PBEsol run on AgCu8In3 (R3m) finished: volume = 14.1 Å³/atom
PET-MAD-S 1.6 (machine-learned potential) run on AlCTiW (P-6m2), uniaxial strain ε = -1% along [1-100] finished: volume = 13.3 Å³/atom
r²SCAN run on GaO8V3 (Cm), antiferromagnetic order between adjacent (010) planes finished: volume = 11.3 Å³/atom
PET-OMat-S (machine-learned potential) run on GaMg3Y4 (P4/mmm), +4.5% biaxial strain parallel to (001) finished: volume = 27.2 Å³/atom
HSE03 run on PdCu2Zn2 (R-3m) finished: volume = 13.4 Å³/atom
LDA run on B2CNp (R-3m) finished: volume = 10.4 Å³/atom
r²SCAN run on PbRb2Te2 (Ibam), -0.75% biaxial strain parallel to (001) finished: volume = 46.8 Å³/atom
PBEsol run on Ce2In2La (Imm2), uniaxial strain ε = +0.8% along [100] finished: volume = 28.6 Å³/atom
PBEsol run on Al4As4B3P3 (R3m), uniaxial strain ε = +1.5% along [0001] finished: volume = 18.0 Å³/atom
r²SCAN run on Cs2F6Ir (Fm-3m), +3% biaxial strain parallel to (111) finished: volume = 20.9 Å³/atom; vs experiment: unstrained Cs2F6Ir (P-3m1): volume = 18.78 Å³/atom (296 K, diffraction)
r²SCAN run on Ag3PO4 (Pnma) finished: volume = 13.9 Å³/atom; vs experiment: Ag3PO4 (P-43n): volume = 13.68 Å³/atom (diffraction)
PBEsol run on Pu4BiSb3 (Pm-3m) finished: volume = 29.7 Å³/atom
PET-OMat-S (machine-learned potential) run on CuPbSe3Sn (P2_1/m) finished: volume = 25.8 Å³/atom
PBEsol run on AlIrZr (P-62m) finished: volume = 17.1 Å³/atom
HISS run on BiGd4S4Sb (P4/mmm) finished: volume = 28.9 Å³/atom
PBEsol run on cubic NaNbO3, at 2 GPa finished: volume = 12.1 Å³/atom; vs experiment: NaNbO3 (Pm-3m) at ambient pressure: volume = 12.24 Å³/atom (diffraction)